Computed values

At the MACE-MPA-0 (machine-learned potential) level, KRb3Ag4Se4 (space group I4mm) shows a V/N of 29 Å³/atom.
At the DFT (PBEsol) level, hexagonal TiNi2Si (space group P63/mmc) shows a V/N of 12 Å³/atom.
In the lab, CsH (Fm-3m) shows a volume of 32.40 Å³/atom (diffraction). According to DFT-LDA, rhombohedral cesium hydride (space group R3m) has a V/N of 28 Å³/atom.
Experimentally, ZnCoP2O7 (P21/c) has a volume of 10.92 Å³/atom (294 K, diffraction). According to HISS, triclinic ZnCoP2O7 (space group P1) has a V/N of 11 Å³/atom.
According to HSE06 hybrid DFT, monoclinic Gd3CsNa2S6 (space group C2/m) has a V/N of 26 Å³/atom.
At the DFT (PBEsol) level, HfPdAuGa (space group F-43m) shows a V/N of 17 Å³/atom.
At the DFT (PBEsol) level, orthorhombic ZrPdSi (space group Pnma) shows a V/N of 16 Å³/atom.
According to r2SCAN meta-GGA, In3GaAsPSb2 (space group Cm) has a V/N of 29 Å³/atom.
At the SOGGA level, rhombohedral RbIrS2 (space group R-3m) shows a V/N of 20 Å³/atom.
According to r2SCAN meta-GGA, monoclinic Be2Ge2PAs3 (space group C2) has a V/N of 19 Å³/atom.
At the MACE-MPA-0+D3(BJ) (machine-learned potential) level, monoclinic BaSrC2O6 (space group P21/m) shows a V/N of 15 Å³/atom.
According to DFT (PBEsol), hexagonal HfTaAlC (space group P-6m2) has a V/N of 15 Å³/atom.
According to r2SCAN meta-GGA, rhombohedral Au2SnSb (space group R-3m) (biaxially strained by -0.75% in the (11-20) plane) has a V/N of 23 Å³/atom.
At the PET-OMat-S (machine-learned potential) level, orthorhombic TaW3CN3 (space group Pmm2) shows a V/N of 11 Å³/atom.
According to r2SCAN meta-GGA, orthorhombic Ba2MgInAl6 (space group C222) has a V/N of 25 Å³/atom.
In the lab, AuBr3 (P21/c) at ambient pressure shows a volume of 30.66 Å³/atom (diffraction). According to DFT-LDA, AuBr3 (space group P-1) (at 3 GPa) has a V/N of 24 Å³/atom.
According to r2SCAN meta-GGA, tetragonal Na2AgAsS4 (space group I-4) has a V/N of 23 Å³/atom.
At the rigid-ion Morse (force field) level, Mg2Zn2SnGeO8 (space group C2/m) shows a V/N of 11 Å³/atom.
According to r2SCAN meta-GGA, IrCuAl4 (space group P4/mcc) has a V/N of 15 Å³/atom.
At the PET-OMat-S (machine-learned potential) level, Si2CGe (space group I-42d) (-2.25% biaxial strain in the (001) plane) shows a V/N of 15 Å³/atom.
According to HSE06 hybrid DFT, In2Ge2S7 (space group C2/m) (remark: doubtful: it relaxed to a cell whose proportions differ from the given one's by over 8%) has a V/N of 25 Å³/atom.
According to PET-OMAD-S (machine-learned potential), tetragonal Ca2OTe (space group P4/nmm) has a V/N of 22 Å³/atom.
At the DFT (PBEsol) level, cubic CoNi7 (space group Fm-3m) shows a V/N of 10 Å³/atom.
According to BEEF-vdW, Ga7PSb6 (space group I-4m2) has a V/N of 29 Å³/atom.
According to HSE06 hybrid DFT, tetragonal ZrAuAl2 (space group P4/mmm) has a V/N of 17 Å³/atom.
At the r2SCAN meta-GGA level, Ag4SiGeSeS5 (space group Cm) shows a V/N of 22 Å³/atom.
At the DFT (PBEsol) level, tetragonal LaCoSi (space group I41md) shows a V/N of 19 Å³/atom.
According to PET-OMAD-S (machine-learned potential), orthorhombic HfSeH2 (space group Pmn21) has a V/N of 12 Å³/atom.
At the PBEsol+D3 level, hexagonal BaCdOSe (space group P63mc) shows a V/N of 24 Å³/atom.
According to DFT (PBEsol), WRh2 (space group Cmcm) has a V/N of 14 Å³/atom.
According to r2SCAN meta-GGA, orthorhombic Mg3ZnO4 (space group Imm2) (at 12 GPa) has a V/N of 10 Å³/atom.
At the DFT (PBEsol) level, monoclinic La3Ni2Au2 (space group C2/m) shows a V/N of 23 Å³/atom.